Formula & Symmetry & Case & Method & Remark & Calculated VBM–CBM gap [eV] & expt. \\
\hline
Ta4WTiC6 & C2/m & +1.2% (100) biaxial strain & vdW-DF-cx & - & 0.0 & - \\
SrH2 & Fm-3m & - & HSEsol & - & 1.5 & - \\
CdPSe3 & R-3 & - & HSE06@PBE & - & 2.0 & band gap 2.28 eV (rhombohedral) \\
GeSiC2 & P-6m2 & +1% uniaxial strain along [0001] & r2SCAN+D3(BJ) & - & 1.8 & - \\
cubic LaAlO3 & - & at a pressure of 6 GPa & GW (G₀W₀@PBE) & - & 4.9 & LaAlO3 (perovskite, R-3c) at ambient pressure: band gap 5.6 eV \\
ordered Sn0.125Si0.875 & P-43m & at the lattice parameters of GeSi7 & r2SCAN & - & 0.3 & - \\
NaNbO3 & R3m & +1.6% (0001) biaxial strain & PBE0 & - & 4.5 & unstrained NaNbO3 (Pbcm): band gap 3.78 eV (295 K, spectroscopic ellipsometry) \\
ordered AlP0.5As0.5 & R3m & - & PBE+D4 & - & 1.4 & - \\
InN & P-6m2 & at a pressure of 3 GPa & HSE03 & - & 0.0 & InN (P63mc) at ambient pressure: band gap 0.7 eV (300 K, direct) \\
Sn2LaTaO6 & C2/m & - & PBEsol & - & 1.5 & - \\
In & I-43d & -3% (001) biaxial strain & PBEsol & - & 0.0 & unstrained In (I4/mmm): band gap 0 eV (a metal, no gap) \\
LiSbO2 & P4mm & +1.6% uniaxial strain parallel to [110] & vdW-DF-cx & doubtful: it relaxed to a cell whose proportions differ from the given one's by over 8% & 1.1 & - \\
ordered CdS0.6Se0.4 & R3m & -1% (0001) biaxial strain & PBE0 & - & 2.3 & - \\
Sc2InAlN4 & R-3m & +2% uniaxial strain along [0001], other dimensions held & SCAN & - & 1.8 & - \\
TiTaMoAl & F-43m & - & revTPSS & - & 0.0 & - \\
MgV2O6 & C2/m & - & GLLB-SC & - & 4.0 & - \\
PtTe2 & - & atomically thin sheet, biaxial strain ε_∥ = +4% & optB88-vdW & - & 0.7 & - \\
CoTe & P63/mmc & - & RPBE & - & 0.0 & - \\
alpha-AgGaO2 & - & - & HSE06 & - & 2.0 & band gap 2.38 eV (α, delafossite) \\
GeSc2Se2Te2 & Imm2 & - & r2SCAN & - & 0.6 & - \\
ZnS & P63/mmc & initially P63/mmc & mBJ & - & 3.0 & ZnS (sphalerite, F-43m): band gap 3.6 eV (at Γ) \\
BN & - & sheet, +0.75% biaxial strain in its plane & MS2 & - & 4.9 & - \\
Tl2ClBr & Imma & - & TPSS & - & 2.1 & - \\
InGa3Al2As6 & P3m1 & - & TPSS & - & 0.3 & - \\
ordered Cd0.75Zn0.25S & P-43m & - & HSE06@PBE & - & 2.3 & - \\
GeNbCSn & Pmm2 & at a pressure of 4.5 GPa & rev-vdW-DF2 & - & 0.0 & - \\
Li2Zn2PAs & R3m & +2.4% (0001) biaxial strain & PBE & - & 0.7 & - \\
Sn2VSe6 & - & atomically thin sheet, biaxial strain ε_∥ = +0.75% & PBE & - & 0.0 & - \\
LaPb2TaO6 & R-3 & applied [11-20]–[0001] shear of +3.6% & HSE06@PBE & - & 3.9 & - \\
ordered Mg0.5Zn0.5O & P3m1 & -1.5% uniaxial deformation along [1-100], cell otherwise fixed & RPBE & - & 1.8 & Mg0.5Zn0.5O (alloy, P63mc): band gap 4.5 eV (film) \\
ordered Cd0.5Zn0.5O & P3m1 & applied [0001]–[1-100] shear of +3% & PBE0 & - & 2.0 & - \\
GaAlAsSb & R3m & - & PBE0@PBE & - & 1.4 & - \\